{"compound": "Ga2NAs", "space_group": "No. 12", "method": "PBEsol", "mean distance from the N site to its 4 nearest neighbours [Å]": 2.012}
{"compound": "PdPtGe", "space_group": "No. 38", "method": "LDA", "remark": "doubtful: it includes the strain energy of another functional's geometry", "formation energy [eV/atom]": -0.49}
{"compound": "ZrTi4N5", "space_group": "No. 87", "method": "SCAN", "density of states within about 0.2 eV of the Fermi level [states/eV per atom]": 0.413}
{"compound": "GeVCSn", "space_group": "No. 115", "method": "PET-OMat-S (machine-learned potential)", "volume [Å³/atom]": 18.6}
{"compound": "NbTi3O8", "space_group": "No. 10", "system": "biaxial ε_∥ = +0.5%, (010) plane", "method": "SevenNet-l3i5 (machine-learned potential)", "volume [Å³/atom]": 11.2}
{"compound": "Ga3PAsSb", "space_group": "Imm2", "method": "HSE03", "calculated band gap [eV]": 0.73}
{"compound": "post-perovskite Ga2O3", "method": "LDA", "remark": "doubtful: it includes the strain energy of another functional's geometry", "energy relative to the C2/m structure [meV/atom]": 252.1}
{"compound": "Mg2GeSiN4", "space_group": "No. 4", "system": "biaxially strained by +1% in the (010) plane, cell otherwise fixed", "method": "PBEsol", "remark": "doubtful", "energy relative to the unstrained cell [meV/atom]": 2.736}
{"compound": "Ag4CuAl5", "space_group": "No. 187", "system": "shear strain of +3.38% between the [11-20] and [0001] directions", "method": "PET-MAD-S 1.6 (machine-learned potential)", "energy relative to the unstrained cell [meV/atom]": 1.723, "shear stress [GPa]": 1.022}
{"compound": "Ga3Al5N8", "space_group": "Cm", "system": "-0.5% biaxial strain in the (001) plane", "method": "HSE06@PBE", "calculated band gap [eV]": 4.64}
{"compound": "InAl3P2As2", "space_group": "No. 24", "method": "LAK", "remark": "doubtful: it includes the strain energy of another functional's geometry", "energy relative to the Pmm2 order [meV/atom]": -5.010}
{"compound": "NaSbF6", "space_group": "Fm-3m", "system": "-0.8% uniaxial strain along [110]", "method": "PBEsol", "energy relative to the unstrained cell [meV/atom]": 0.058, "uniaxial stress, positive in tension [GPa]": -0.109}
{"compound": "PdNi6Cu2Sn3", "space_group": "No. 164", "method": "PBEsol", "formation energy [eV/atom]": -0.20}
{"compound": "CuCrOS", "space_group": "No. 6", "method": "PBEsol", "volume [Å³/atom]": 12.6}
{"compound": "BiTiO3", "space_group": "Pm-3m", "method": "PBE", "density of states within about 0.2 eV of the Fermi level [states/eV per atom]": 0.459}
{"compound": "PbSi4Ge5", "space_group": "No. 119", "system": "biaxial ε_∥ = -2%, (001) plane", "method": "PBE", "density of states within about 0.2 eV of the Fermi level [states/eV per atom]": 0.125, "energy relative to the unstrained cell [meV/atom]": 7.447, "mean in-plane stress, positive in tension [GPa]": -2.424}
{"compound": "FeCoPtNi5", "space_group": "P4/mmm", "method": "PBE", "density of states within about 0.2 eV of the Fermi level [states/eV per atom]": 1.182, "spin polarisation near the Fermi level [%]": -68.15, "largest spin moment on one atom [μB]": 2.878}
{"compound": "Ta2O5", "space_group": "No. 59", "system": "under uniaxial strain of +1.5% in the [001] direction", "method": "revPBE", "remark": "doubtful", "hole mass (harmonic mean over directions) [m_e]": 2.323}
{"compound": "Y2ScNbO7", "space_group": "Cm", "system": "-1.2% biaxial strain in the (010) plane", "method": "r2SCAN", "calculated smallest direct gap [eV]": 4.689}
{"compound": "LuSi2NbO8", "space_group": "No. 119", "method": "r2SCAN", "hole mass (harmonic mean over directions) [m_e]": 2.352}
{"compound": "In3Al5Sb8", "space_group": "Cm", "method": "PET-OMat-S (machine-learned potential)", "bulk modulus [GPa]": 44}
{"compound": "cubic perovskite PbTiO3", "method": "PET-MAD-S 1.6 (machine-learned potential)", "longitudinal speed of sound in a polycrystal [km/s]": 6.071, "transverse speed of sound in a polycrystal [km/s]": 3.416, "elastic Debye temperature [K]": 491.8, "experiment": "PbTiO3 (P4mm): Debye temperature 337 K (polycrystal, calorimetric, specific heat)"}
{"compound": "Y3Fe4Al7", "space_group": "No. 71", "method": "PBE", "lattice constant a [Å]": 4.095, "lattice constant b [Å]": 9.483, "lattice constant c [Å]": 12.31}
{"compound": "PtNiTe2", "space_group": "R3m", "method": "PBEsol", "volume [Å³/atom]": 20.7}
{"compound": "MoSSe", "system": "nanosheet", "method": "r2SCAN", "remark": "doubtful", "ionization potential [eV]": 5.47}
{"compound": "LiCdCoF6", "space_group": "P-31c", "system": "spins alternating (0001) planes", "method": "LDA+U", "largest spin moment on one atom [μB]": 3.205}
{"compound": "CuNi3", "space_group": "No. 221", "system": "pressurized to 4 GPa", "method": "MACE-MPA-0 (machine-learned potential)", "lowest optical phonon at the zone centre (negative if imaginary) [cm⁻¹]": 185.0}
{"compound": "V13Cu3", "space_group": "No. 123", "method": "MACE-MPA-0 (machine-learned potential)", "remark": "without LO-TO splitting", "highest zone-center phonon [cm-1]": 241}
{"compound": "In2Ga3As5", "space_group": "No. 5", "method": "PET-MAD-S 1.6+D3(BJ) (machine-learned potential)", "shear modulus (Hill average) [GPa]": 34.57, "Young's modulus (Hill average) [GPa]": 87.28, "Poisson's ratio (Hill average)": 0.263, "Vickers hardness (empirical estimate) [GPa]": 5.220, "longitudinal speed of sound in a polycrystal [km/s]": 4.417, "transverse speed of sound in a polycrystal [km/s]": 2.506}
{"compound": "PbBr2", "system": "nanosheet, strained +4.8% along both in-plane axes", "method": "PET-OMat-S (machine-learned potential)", "energy relative to the unstrained cell [meV/atom]": 15.23, "mean in-plane stress, positive in tension [N/m]": 0.806}
{"compound": "Hf2TiMoSi4", "space_group": "No. 6", "method": "r2SCAN", "lattice constant a [Å]": 5.075, "lattice constant b [Å]": 3.716, "lattice constant c [Å]": 6.640, "density [g/cm³]": 8.133, "mean distance to the nearest neighbour [Å]": 2.510, "β of the conventional cell [°]": 90.58}
{"compound": "FeTaO4", "space_group": "No. 13", "method": "LDA", "magnetic moment [μB/atom]": 0.83}